- FeB-type lanthanum monosilicide: PBEsol electron-phonon coupling strength λ 0.483, mean free path of electrons at 300 K 3.130 nm
- orthorhombic SnAgBa [Imm2]: r2SCAN (remark: doubtful) electron-phonon coupling strength λ 0.221, mean free path of electrons at 300 K 19.46 nm
- orthorhombic AlCu [Cmme]: r2SCAN electron-phonon coupling strength λ 0.253, mean free path of electrons at 300 K 16.91 nm
- orthorhombic PdSr [Cmcm]: r2SCAN (remark: doubtful) electron-phonon coupling strength λ 0.109, mean free path of electrons at 300 K 31.07 nm
- La2CuAl3 [Cm]: r2SCAN (remark: doubtful) electron-phonon coupling strength λ 0.230, mean free path of electrons at 300 K 9.925 nm
- RuSi [Pnma]: r2SCAN electron-phonon coupling strength λ 0.387, mean free path of electrons at 300 K 4.144 nm
- cubic AgCu4Sr [F-43m]: r2SCAN electron-phonon coupling strength λ 0.439, mean free path of electrons at 300 K 8.324 nm
- body-centered tetragonal indium metal, +1.6% [110] uniaxial strain: r2SCAN electron-phonon coupling strength λ 1.216, mean free path of electrons at 300 K 7.174 nm [lab value: unstrained In (I4/mmm): electron–phonon coupling constant = 0.805 (inversion of superconducting tunnelling spectra)]
- orthorhombic ZnAuTa2 [Cmm2]: r2SCAN electron-phonon coupling strength λ 0.648, mean free path of electrons at 300 K 5.357 nm
- orthorhombic SnAg3 [Pmm2]: r2SCAN (remark: doubtful) electron-phonon coupling strength λ 0.454, mean free path of electrons at 300 K 12.05 nm
- HfTi2CuAu2Al3 [Amm2]: PBEsol (remark: doubtful) electron-phonon coupling strength λ 0.491, mean free path of electrons at 300 K 2.437 nm
- orthorhombic Ni2Y2Si [Immm], lattice fixed to that of Sc2Ni2Si: PBEsol electron-phonon coupling strength λ 0.335, mean free path of electrons at 300 K 5.807 nm
- orthorhombic Ni2BaP4: PBEsol electron-phonon coupling strength λ 0.296, mean free path of electrons at 300 K 9.947 nm
- cubic InMg7 [Fm-3m]: r2SCAN electron-phonon coupling strength λ 0.332, mean free path of electrons at 300 K 17.25 nm
- orthorhombic VScB4 [Immm]: r2SCAN electron-phonon coupling strength λ 0.125, mean free path of electrons at 300 K 21.98 nm
- Zr2CN [Pmma]: PBEsol electron-phonon coupling strength λ 0.715, mean free path of electrons at 300 K 4.521 nm